How well do first-principles methods describe K3Na4Si3(BF4)F18 (Imm2)?

Volume: calculated: DFT-r2SCAN 12.95 Å³/atom | expt.: 13.13 Å³/atom (diffraction)